Simulation summary

AgZn2AlS4 [No. 121], using the NaZn2AlS4 cell parameters
functional: mBJ
calculated band gap: 3.0 eV

BeCd2Zn5Se8 [No. 160]
functional: OFR2
calculated band gap: 1.1 eV

lithium niobate-type MgTiO3, under uniaxial strain of +2% in the [11-20] direction, other dimensions fixed
functional: DD-r2SCANH
calculated band gap: 5.8 eV
experiment: unstrained MgTiO3 (R-3): band gap 3.7 eV (298 K)

In4AlAs5 [No. 82]
functional: SCAN
calculated band gap: 0.4 eV

PdMn7 [No. 225], -3% equibiaxial strain in (001)
functional: PBEsol
remark: doubtful
calculated band gap: 0.0 eV

Li5H4F [No. 12]
functional: HISS
calculated band gap: 5.8 eV

ZnAlB4 [No. 191]
functional: LDA
calculated band gap: 0.0 eV

CaAg2Sn3 [No. 191]
functional: HSE06
calculated band gap: 0.0 eV

RbNa2TaSe4 [No. 121]
functional: N12
calculated band gap: 2.0 eV

GeSiO4 [No. 65], +2% biaxial strain parallel to (001), zero out-of-plane strain
functional: r2SCAN
calculated band gap: 3.5 eV

CoRhFeGa [No. 47]
functional: r2SCAN
calculated band gap: 0.0 eV

macedonite (PbTiO3), +1% equibiaxial strain in (110)
functional: HLE17
calculated band gap: 2.0 eV

zinc-blende AlAs [F-43m], +1.5% biaxial strain in the (110) plane, other dimensions held
functional: HSE06
calculated band gap: 2.1 eV
experiment: unstrained AlAs (F-43m): band gap 2.16 eV

Mg2Co3Ga [No. 166], +1% equibiaxial strain in (0001)
functional: HSE06
calculated band gap: 0.0 eV

ilmenite NaNbO3
functional: HSE06
calculated band gap: 5.6 eV
experiment: NaNbO3 (Pbcm): band gap 3.4 eV (photoconductivity)

MnCo7 [No. 225]
functional: r2SCAN
calculated band gap: 0.0 eV